Simulation summary

1. C16H24I4CuN2 (C2): r²SCAN+D3(BJ) net spin moment 0.0 μ_B/atom
2. YMn3Ga9 (C2/m), uniaxial strain ∥ [001]: +1.5%: DFT-PBEsol net spin moment 0.3 μ_B/atom
3. NaVCoP2 (I-4m2): MS-B86bl net spin moment 0.3 μ_B/atom
4. MnZnF4 (C2/c): DFT-HSE06 net spin moment 0.8 μ_B/atom
5. Ti3Se4 (C2/m), sheared by +1.2% between the [010] and [001] axes: r²SCAN-L (remark: doubtful) net spin moment 0.0 μ_B/atom
6. RuCuAl (Imma): DFT-r2SCAN net spin moment 0.3 μ_B/atom
7. L10 FePt (P4/mmm): v2-sregTM net spin moment 1.6 μ_B/atom; vs expt.: net moment 1.7 μB/atom
8. Fe3PtNi4 (Pmmm), uniaxial strain ∥ [100]: +1%: DFT-r2SCAN net spin moment 1.5 μ_B/atom